We ran SevenNet-l3i5 (machine-learned potential) on rutile MgF2 (starting from the rutile prototype) and found that its average volume per atom is 11.3 Å³/atom. In experiments on it, the volume is 10.87 Å³/atom (diffraction). When KInS2 in No. 166 (under biaxial strain of +1.5% in the (0001) plane) is calculated with MACE-MPA-0 (machine-learned potential), the average volume per atom is 25.1 Å³/atom. Measurements on unstrained KInS2 (C2/c) find a volume of 27.91 Å³/atom (diffraction). When NaCuSe in No. 129 (+1% strain applied along the [110] axis) is calculated with CHGNet 0.3.0 (machine-learned potential), the average volume per atom is 19.2 Å³/atom. Experimentally, unstrained NaCuSe (P4/nmm) has a volume of 19.11 Å³/atom (diffraction). We ran DFT (PBEsol) on AgCuCoSn in No. 216 and found that its average volume per atom is 14.7 Å³/atom.